DFT results

With DFT-r2SCAN, we obtain for ordered Mo0.75W0.25N2 [P-6m2] (remark: doubtful: two programs disagree under PBEsol) an E_form of -0.39 eV per atom.
With DFT-PBEsol, we obtain for LaRu2BGe2 [P4/mmm] a bulk modulus of 164 GPa.
Calculations on Al4BAs3Sb2 [Cm] with DFT-r2SCAN yield an E_form of -0.30 eV per atom.
Experimentally, unstrained Sr2TiO4 (I4/mmm) has a highest zone-centre phonon of 578 cm⁻¹ (powder, Raman). Calculations on K2NiF4-type strontium orthotitanate (+0.5% biaxial strain in the (110) plane) with PET-OMAD-S (machine-learned potential) (remark: without LO-TO splitting) yield a highest phonon wavenumber at q = 0 (without LO–TO splitting) of 536 1/cm.
Calculations on Ti3RuAl2 [P4/mmm] with DFT-PBEsol yield a near-Fermi-level density of states (DOS, window half-width ≈ 0.2 eV) of 1.105 states/eV per atom, a modulus of rigidity (Hill average) of 48.07 GPa, a polycrystalline Young's modulus (Hill) of 128.7 GPa, an elastic modulus C11 of 241.4 GPa, an elastic modulus C12 of 80.03 GPa and an elastic modulus C13 of 125.0 GPa.
With vdW-DF-cx, we obtain for Au4Ca4BiSb3 [P-43m] a volume of 26.2 Å3/atom.
Calculations on ordered BiSbS0.5Se0.5Te2 [Cm] (-2% uniaxial strain along [001]) with r2SCAN+D3(BJ) yield a volume of 31.0 Å3/atom.
With DFT-PBEsol, we obtain for ordered PtAl0.75Ga0.25 [Im-3m] (remark: doubtful: the cell and its end members may not have kept one structure) an enthalpy of mixing ΔH_mix from the Pm-3m end members PtAl and PtGa of 7.192 meV atom⁻¹.
Calculations on ZrHfMo [P3m1] with WC yield an E_form of 0.01 eV per atom.
Experimentally, PtZn (P4/mmm) has a volume of 14.40 Å³/atom (diffraction). With PET-MAD-S 1.6 (machine-learned potential), we obtain for PtZn [P4/nmm] a volume of 14.7 Å3/atom.
Experiment gives unstrained In2Si2O7 (C2/m) a volume of 11.89 Å³/atom (300 K, diffraction). Calculations on indium disilicate [C2/m] (+1% uniaxial strain along [001]) with DFT-PBEsol yield a volume of 12.1 Å3/atom.
With DFT-HSE06, we obtain for LuTaSe4 [P2/c] (-3% uniaxial strain along [010]) a computed band gap of 1.19 eV.